Q: What does LDA give for neutral V<sub>O</sub> (4-fold site) in rhombohedral Li<sub>2</sub>HfTeO<sub>6</sub> (R3, No. 146) (supercell size: 70 atoms)?
A: The theoretical max. energy gap near E<sub>F</sub> is 2.356 eV and the theoretical ε(lowest unoccupied) − ε(highest occupied) is 2.356 eV.
Experiment gives undoped Li2HfTeO6 (R3) a band gap of 3.98 eV (powder).

Q: What does evGW0@r²SCAN give for α-arsenic telluride (C2/m, No. 12)?
A: The theoretical max. energy gap near E<sub>F</sub> is 0.774 eV and the theoretical ε(lowest unoccupied) − ε(highest occupied) is 0.774 eV.
Experimentally, it has a band gap of 1.0 eV (298 K).

Q: What does HSE06 give for As<sub>Se</sub> in rhombohedral Sn<sub>3</sub>Ge<sub>4</sub>SeTe<sub>6</sub> (R3m, No. 160) (1 out of 4)?
A: The theoretical max. energy gap near E<sub>F</sub> is 0.293 eV and the theoretical ε(lowest unoccupied) − ε(highest occupied) is 0.000 eV.

Q: What does TASK give for a neutral Ca vacancy in CaH2O2 (P-3m1) (45-atom cell)?
A: The theoretical max. energy gap near E<sub>F</sub> is 7.116 eV and the theoretical ε(lowest unoccupied) − ε(highest occupied) is 0.000 eV.